With r²SCAN, we obtain for a (0001) slab of ZrSnO₃ (#148) an IP of 5.39 eV. Calculations on a (112̄0) slab of BeAl₂Ta₂O₉ (#167) with r²SCAN yield a surface energy per unit area of 1.51 J m-2. With r²SCAN, we obtain for Li₃MgSi₄ (#76) a volume of 16.0 Å³/atom. Calculations on Ti3Sn2O10 (Cmm2) with HSE (remark: without LO-TO splitting) yield a maximum zone-center phonon frequency (no LO-TO splitting) of 806 cm⁻¹. Calculations on rubidium disilicate (Rb₂Si₂O₅) (#148) with r²SCAN yield a compression modulus of 33 GPa. Calculations on ScHf2IrPt2SnBiSb (Imm2) with r²SCAN yield a shear modulus of 64 GPa and a tensile modulus of 167 GPa. With r2SCAN+rVV10, we obtain for In₃Sn₂Mo₂S₄ (#166) an enthalpy of formation of -0.51 eV atom⁻¹. With GGA-PBEsol, we obtain for calcium chromate(V) (Ca₃Cr₂O₈) (#15) a compression modulus of 95 GPa. With GGA-PBEsol, we obtain for GdFePd₆ (#225) a phonon-limited resistivity along the most conductive direction at 300 K of 12.10 μΩ·cm. With r²SCAN, we obtain for the (11-20) surface of Na3Li3ZnO4 (P63mc) (remark: perhaps lowered by a distortion) a surface energy per unit area of 0.57 J m-2. Calculations on SrWO2N (Pmma) with r²SCAN yield a density of 8.39 g/cm³, an energy above the convex hull of competing phases of 3 meV atom⁻¹, a cohesive energy (E_coh) of 6.25 eV atom⁻¹ and a DOS at the Fermi level of 0.22 per eV per atom. With a learned potential, on a structure that the potential relaxed and DFT didn't, we obtain for Ru₂BeSi (#225) a MLIP-relaxed volume (no DFT relaxation) of 11.42 Å³/atom, a ΔEf with both energy and relaxation from an ML potential instead of DFT of -0.531 eV atom⁻¹ and a ML-potential decomposition energy (negative if stable, structure relaxed by the potential and not by DFT) of -11 meV atom⁻¹. With HSE06, on the structure from r2SCAN, of the electrons alone, at long wavelengths, we obtain for gadolinia (Gd₂O₃) (#12) a refr. index of 2.017 and a double refraction of 0.050. In experiments on Gd2O3 (C, Ia-3), the refractive index is 1.977 (at 589 nm). With G0W0@r2SCAN, we obtain for La₄Te₃I₂ (#164) (start: r²SCAN) a G0W0 quasiparticle lifetime of electrons 2 eV above the Fermi level of 2.3 fs, an electron IMFP at 2 eV (G0W0) of 0.2 nm and an electron IMFP at 5 eV (G0W0) of 0.4 nm. Calculations on a (211) slab of Ti₂GeO₆ (#60) with r²SCAN yield a surface energy per unit area of 1.15 J m-2. Calculations on Cu4Mg2HfTiO8 (C2) with r²SCAN yield an enthalpy of formation of -2.25 eV atom⁻¹. With r²SCAN, we obtain for Be₂VN₃ (#9) an enthalpy of formation of -1.07 eV atom⁻¹. With r²SCAN, we obtain for a (001) slab of NdNiGe₂ (#63) (non-spin-polarized) a work function Φ of 3.99 eV. With r2SCAN+D4, we obtain for RhAsSe (#198) a compression modulus of 148 GPa. With r2SCAN+rVV10, with independent particles, we obtain for AgRh₃As₂Se₆ (#1) an imaginary part of the film's refractive index at 365 nm of 2.51 and a Re(ñ) of the film at 365 nm of 3.15. With harmonic phonons in HSE06 (as a correction to r2SCAN's), we obtain for Föppl-structure lithium peroxide (element: Li) a wavenumber of the lowest-lying q = 0 optical phonon at the HSE06 level (negative for an unstable mode) of 128 cm⁻¹, an ω_max(Γ) (HSE06, no LO-TO splitting) of 908 cm⁻¹, a phonon ω_min over cell-doubling q (HSE06, < 0 if imaginary) of 82 cm⁻¹, a frequency of the most unstable phonon mode in HSE06 (negative, or 0 if all modes are stable) of 0 cm⁻¹, a maximum phonon frequency (HSE06) of 908 cm⁻¹ and a mean phonon wavenumber at the HSE06 level of 402 cm⁻¹. As measured, it has a highest zone-centre phonon of 790 cm⁻¹ (powder, Raman). Calculations on Sn2OF5 (C2) with r²SCAN yield a net magnetic moment μ of 0.00 Bohr magnetons per atom. With Boltzmann equation in r2SCAN, we obtain for IrPTe (#61) (temperature: 300) a r2SCAN direction-averaged lattice thermal conductivity κL at 300 K of 24.7 W/(m K), a minimum principal component of κph(300 K) from the BTE at the r²SCAN level of 16.76 W/(m K), a ratio of largest to smallest principal lattice thermal conductivity at 300 K from the phonon Boltzmann equation at the r²SCAN level of 1.78, a mean relative phonon linewidth at 300 K (BTE, r2SCAN) of 0.20 % and a proportion of κL due to wave-like phonon tunnelling at 300 K (Boltzmann equation, r2SCAN) of 0.41 %. With r²SCAN, we obtain for copper monosulfide (CuS) (#166) a volume of 16.9 Å³/atom. In the lab, CuS (P63/mmc) shows a volume of 17.04 Å³/atom (diffraction). With G0W0@r2SCAN, we obtain for Sc₂CuGa₈ (#123) (start: r²SCAN) a G0W0 quasiparticle lifetime of electrons 2 eV above the Fermi level of 12.1 fs, an electron IMFP at 2 eV (G0W0) of 4.8 nm, a τh at 2 eV (G₀W₀) of 13.4 fs, a hole IMFP at 2 eV (G0W0) of 9.5 nm and an electron IMFP at 5 eV (G0W0) of 1.1 nm. With HSE, we obtain for Zn4In5RhV2O18 (C2/m) a calculated minimum direct band gap of 2.61 eV and an energy above the convex hull of competing phases of 31 meV atom⁻¹. With r²SCAN, we obtain for MgZnNbO₂F₃ (#31) (temperature: 300) a largest principal value of the r2SCAN BTE lattice thermal conductivity tensor at 300 K of 12.65 W/(m K), a Tr(κL)/3 of the isotopically pure material at 300 K (BTE, r2SCAN functional) of 7.63 W/(m K), a Γ_4ph/Γ_total of heat-carrying phonons at 300 K (r2SCAN, BTE) of 10.6 %, a MFP below which phonons contribute 50% of κ_lat at 300 K (r²SCAN, BTE) of 10.8 nm, a κph,a (300 K, r2SCAN BTE) of 12.65 W/(m K) and a b-axis lattice thermal conductivity at 300 K from the Boltzmann transport equation with r2SCAN of 1.93 W/(m K). Calculations on ordered Nb₃Sn₀.₂₅Ge₀.₇₅ (#167) with r²SCAN yield a density of 8.63 g/cm³, an energy above the convex hull of competing phases of 39 meV atom⁻¹, a cohesive energy (E_coh) of 6.06 eV atom⁻¹ and a DOS at the Fermi level of 1.41 per eV per atom. Calculations on CuAu₂O₄ (#88) with r2SCAN+U yield a maximum local magnetic moment of 0.62 μB, a saturation magnetization of 0.11 T and an energy change from FM to the most stable non-FM ordering of 3 meV per magnetic atom. With r²SCAN, we obtain for YCu₄Zn (#187) a compression modulus of 116 GPa. Calculations on TaTe (#129) with r2SCAN+D4 yield a calculated band gap Eg of 0.00 eV. With HSE, we obtain for bismuth tellurochloride (BiTeCl) (#186) a calculated minimum direct band gap of 1.84 eV. As measured, it has a band gap of 0.7 eV (polar hexagonal layered, optical spectroscopy).